Computed values

chromium(III) telluride in R-3, no. 148 / PBE / density of electronic states g(E) within roughly 0.4 eV on either side of the Fermi level 0.347 states/eV per atom / spin polarization near the Fermi level 75.88 % / largest local magnetic moment (spin contribution) 3.175 μB [experiment: Cr2Te3 (P-31c): ordered moment 2.78 μB (for Cr, the largest of three Cr sites, by neutron scattering, on a single crystal)]
Hf<sub>3</sub>ZrCN<sub>3</sub> in Pmm2, no. 25 / PBEsol / density of electronic states g(E) within roughly 0.4 eV on either side of the Fermi level 0.287 states/eV per atom
Si<sub>5</sub>Ge<sub>2</sub>Sn<sub>3</sub> in R3m, no. 160, Si-site P (site 3 of 5), 20% P substitution / LDA (remark: doubtful) / density of electronic states g(E) within roughly 0.4 eV on either side of the Fermi level 0.173 states/eV per atom
NbMoS<sub>2</sub>Se<sub>2</sub> in P3m1, no. 156, Se-site Cl (next to 3 Mo), 1 out of 8 / PBE+D3(BJ) (remark: doubtful: the average over energy may be far from the value at the Fermi level itself, and can even change the other way) / density of electronic states g(E) within roughly 0.4 eV on either side of the Fermi level 0.467 states/eV per atom
hafnium nitride Hf<sub>4</sub>N<sub>3</sub> in I4/mmm, no. 139 / AM05 / density of electronic states g(E) within roughly 0.4 eV on either side of the Fermi level 0.444 states/eV per atom
hafnium zirconium nitride Hf<sub>3</sub>Zr<sub>2</sub>N<sub>5</sub> in C2/m, no. 12 / vdW-DF-cx / density of electronic states g(E) within roughly 0.4 eV on either side of the Fermi level 0.308 states/eV per atom
InGaAsSb in R3m, no. 160 / PBEsol / density of electronic states g(E) within roughly 0.4 eV on either side of the Fermi level 0.118 states/eV per atom
hcp copper / PBEsol / density of electronic states g(E) within roughly 0.4 eV on either side of the Fermi level 0.314 states/eV per atom